First-principles data

Formula & Symmetry & Case & Theory & Remark & Result & experiment \\
\hline
CsRbCd2Sb2 & P4mm & point defect Te_Sb (site 1 of 2), 1/8 substitution & vdW-DF2 & doubtful: it includes the strain energy of another functional's geometry & substitution energy E_sub -0.98 eV & - \\
Ta2NbMo5 (100) & I4/mmm & 11.2-Å-thick slab & HSE06 & - & computed E_gap 0.00 eV & - \\
Na3Sr3Sb2Bi (10-10) & P-62m & 14.2-Å-thick slab & HSE06 & - & computed E_gap 0.83 eV & - \\
Y6MoSb2 (10-10) & P-62m & 14.0-Å-thick slab & r2SCAN & - & ⟨dNN⟩ 3.068 Å; slab thickness d between the centres of the outermost atoms 12.21 Å; minimum interatomic distance 2.908 Å & - \\
Ag8Cu & - & (100) film, about 9 Å thick ({731} on the underlying cubic axes), with Pd for the outermost Ag & PBEsol & - & work function φ 4.64 eV & - \\
L12 TiPt3 & - & point defect Co_Ti, 1/8 substitution & LDA (VWN) & doubtful & density of states within about 0.4 eV of the Fermi energy 0.641 states/eV per atom & - \\
ordered Cs2S0.5Se0.5 & R-3m & neutral point defect V_Cs (10-fold site), supercell of 24 atoms & HSE06 & - & computed largest spacing between adjacent energy levels near the Fermi level 2.534 eV; net spin magnetic moment per cell 1 μ_B; max. atomic spin moment ms 0.320 μ_B & - \\
β-UCdO4 (010) & - & 14.1-Å-thick slab & r2SCAN & - & IP 7.07 eV & - \\
In2Ga3N3As2 & Cm & (010) surface, 7.2 Å film & HSE06 & - & CBM depth below vacuum 3.96 eV & - \\
InSbSTe2 & P1 & neutral point defect V_Te (site 2 of 4), 30-atom cell, μi = μi(pure element) & rVV10 & - & defect formation enthalpy ΔHf 0.70 eV & - \\
Cu2HfAs2 & P-3m1 & - & HSE12 & - & density of states within about 0.4 eV of the Fermi energy 0.089 states/eV per atom & - \\
CeH2P2O6 & P-3m1 & sheet, 2 layers & PBEsol & - & computed minimum direct band gap 1.650 eV & - \\
monoclinic wolframite ScNbO4 & - & point defect Ir_Sc, 1/8 substitution & HSE06 & - & computed largest spacing between adjacent energy levels near the Fermi level 3.013 eV; computed energy of the lowest unoccupied state relative to the highest occupied state 3.013 eV & undoped ScNbO4 (monoclinic wolframite-type, P2/c): band gap = 4.8 eV (powder, UV-vis diffuse reflectance) \\
NiAs-type AlP & P6_3/mmc & point defect Cr_Al, 1/18 substitution & HSE06 & - & substitution energy E_sub -0.22 eV & - \\
CsHBr2 & I4/mcm & - & PBEsol & - & ⟨ε∞⟩ 2.878; isotropically averaged refractive index n(λ → ∞) 1.697; double refraction (ne − no) -0.151 & - \\
SnC2O4 & C2/c & point defect B_C, 1/12 substitution & N12 & doubtful: it includes the strain energy of another functional's geometry & substitution energy E_sub -0.58 eV & - \\
TaSe2H & R3m & nanosheet, 2-layer-thick film & LAK & - & IP 5.99 eV & - \\
ordered MgSe0.5Te0.5 (11-20) & P3m1 & 13.2-Å-thick slab & r2SCAN & - & IP 6.08 eV & - \\
Al4In2PSb5 & Aem2 & - & PBEsol & - & V/N 29.3 Å³ per atom & - \\
YAgSn (10-10) & P6_3mc & 16.2-Å-thick slab & PBEsol & - & density of states within about 0.2 eV of the Fermi energy 0.450 states/eV per atom & - \\
Sc2Pt10SbAs & I4/mmm & - & MS2 & - & computed E_gap 0.00 eV & - \\
Ta2Ru5Co & P4/mmm & point defect Nb_Ta (next to 4 Co and 8 Ru), x_Nb = 25% & HSEsol & - & density of states within about 0.4 eV of the Fermi energy 0.818 states/eV per atom & - \\
ordered PtS1.25Te0.75 & Pm & neutral point defect S_i, 24-atom cell, μi = μi(pure element) & PET-OMat-S (machine-learned potential) & doubtful: it includes the strain energy of another functional's geometry & defect formation enthalpy ΔHf 1.55 eV & - \\
InAlPSb (11-20) & P3m1 & 4.2-Å-thick slab & r2SCAN & - & surface energy σ 0.50 J/m2 & - \\
MgPt4NiPd3 & Fmm2 & - & PBEsol & - & enthalpy of formation -0.23 eV per atom & - \\
Ca3Mg2Al7 & - & (100)-oriented film, slab thickness of about 14 Å, surface indexed in the ordered cell & r2SCAN & doubtful: a label or description may not fit the structure that was computed & work function φ 3.41 eV & - \\
pyrochlore Lu2Ti2O7 & - & point defect W_Ti, 1/8 substitution & r2SCAN & - & cell parameter a 10.02 Å; average distance from the dopant site to its 6 nearest neighbors 1.994 Å; relative change in mean atomic volume 0.677 % & - \\
MoNiCu & P-6m2 & (11-20) surface, 8.2 Å film & HSE06 & - & density of states within about 0.2 eV of the Fermi energy 0.680 states/eV per atom & - \\
BaSrTiS4 & P2_1/m & point defect Bi_Sr, 1/4 substitution & TASK & - & net spin magnetic moment per cell 1 μ_B; max. atomic spin moment ms 0.356 μ_B & - \\
MoMn2Ga & P4/mmm & - & BEEF-vdW & - & density of states within about 0.4 eV of the Fermi energy 0.961 states/eV per atom; spin polarisation near the Fermi level -35.24 %; max. atomic spin moment ms 0.445 μ_B & - \\
BN & F-43m & point defect Pt_B, 1/27 substitution & HSE06 & doubtful: differences from other cells or methods may come from unequal k-meshes, smearings or other settings & max. atomic spin moment ms 0.952 μ_B & - \\
ZnN6 & P1 & - & HISS & - & computed largest spacing between adjacent energy levels near the Fermi level 5.890 eV; computed energy of the lowest unoccupied state relative to the highest occupied state 5.890 eV & - \\